Computed values

PBE gives neutral Li at an interstitial site (Liᵢ) in iron aluminate spinel (28-atom supercell) a M_tot per cell of 0.033 μB and a largest single-site spin moment (m_max) of 3.391 μB.
PBE gives the (010) surface of Si2N2O (Cmc21) (11.0 Å film) a calculated smallest valence-to-conduction band gap at the same k-point of 3.293 eV.
PBE+D3 predicts that a slab cut parallel to the (001) plane of cadmium oxide (ca. 12 Å thick) (remark: doubtful) has a work function Φ of 4.91 eV.
PBE+D3(BJ) gives Bi substituting for Sn (next to 6 Au) in AuCuSn2 (P-6m2) (1 in 16) a N(E) within ~0.4 eV of EF of 0.330 states/eV per atom.
PBEsol predicts that a substitutional Co impurity at the Ir site (CoIr) in Ti₂Ru₂IrRhAl₂ (I4mm) (site fraction 1/4) has a ΔE_sub of 0.96 eV.
PBEsol gives the (110) surface of AlInN2 (P4/mmm) (8.8 Å film) an ionization potential (IP) of 3.85 eV.
PBE predicts that a (100) film of RhCo (about 8 Å thick ({0001} on the underlying hexagonal axes), with Ru for the outermost Co) has a work function Φ of 5.22 eV.
HSEsol gives an isolated sheet of tetradymite-type Sb₂SeTe₂ (1L nanosheet) a calculated smallest valence-to-conduction band gap at the same k-point of 1.228 eV. Experimentally, bulk Sb2SeTe2 (R-3m) has a band gap of 0.34 eV (296 K, optical transmission).
LDA gives an isolated sheet of hexagonal graphite (carbon) (1L nanosheet) (remark: doubtful) a work function Φ of 4.48 eV. In the lab, C (graphene, P63/mmc) shows a work function of 4.6 eV (monolayer).
r2SCAN predicts that CdSiNSb (112̄0) (P3m1) (3.9-Å-thick slab) has an E_vac − E_CBM of 3.24 eV.
HSE06@PBE gives the (0001) surface of beta-Ge3N4 (P63/m) (6.2 Å film) an ionization potential (IP) of 7.03 eV.
PBEsol predicts that orthorhombic YTiO₃ (001) (10.4-Å-thick slab) (remark: doubtful: it includes the strain energy of another functional's geometry) has a specific surface energy of 1.35 J/m^2.
PBEsol predicts that CuZr₂ (110) (C2/m) (12.0-Å-thick slab) has a specific surface energy of 1.89 J/m^2.
r2SCAN gives WSiC₂ (R3m) a N(E) within ~0.2 eV of EF of 0.386 states/eV per atom and an average Fermi velocity of 3.411 10⁵ m/s.
MACE-MPA-0 (machine-learned potential) gives a neutral missing O atom (VO) (site 4 of 5) in MgZn₄O₅ (R3m) (relative to the pure elements, supercell of 30 atoms) an energy of formation of 5.85 eV.
r2SCAN+D3(BJ) gives a neutral Cu interstitial (Cuᵢ) in ThCu₂Si₂ (I4/mmm) (25-atom supercell) a N(E) within ~0.4 eV of EF of 0.285 states/eV per atom.
PBE predicts that TiGeSi₂N₄O₂ (P1) has an average high-frequency dielectric constant of 4.231 and a polarization-averaged long-wavelength refractive index of 2.057.
LDA gives NaCrSe2 (R-3m) a V/N of 19.4 Å^3/atom. Experimentally, it has a volume of 20.34 Å³/atom (4 K, diffraction).
PBEsol predicts that K₃NaTe₂O₈ (P3̄m1) (remark: doubtful) has a harmonic average of the effective mass of holes over crystal directions of 2.970 m0.
rSCAN gives Ca2TiSnO6 (P4/mmm) (remark: doubtful) a harmonic average of the effective mass of holes over crystal directions of 1.159 m0.
PBEsol predicts that Na₄SiGeS₆ (Cm) has a CBM effective mass of 1.38 m0.
RPBE gives the (110) surface of Cd2SSe (P4/mmm) (5.5 Å film) (remark: doubtful: it includes the strain energy of another functional's geometry) a specific surface energy of 0.00 J/m^2.
r2SCAN+D3(BJ) gives a substitutional Al impurity at the Si site (AlSi) in stishovite (silica) (site fraction 1/8) (remark: doubtful: it includes the strain energy of another functional's geometry) a ΔE_sub of 1.09 eV.
PBEsol gives HfSiO4 (Pmn21) a calculated VBM–CBM gap of 2.88 eV. In the lab, HfSiO4 (amorphous) shows a band gap of 6.0 eV.